DFT results

formula	space group	method	volume [Å³/atom]	experimental value
MoIr	#123	r2SCAN meta-GGA	14.7	MoIr (Pmma): volume 14.64 Å³/atom (diffraction)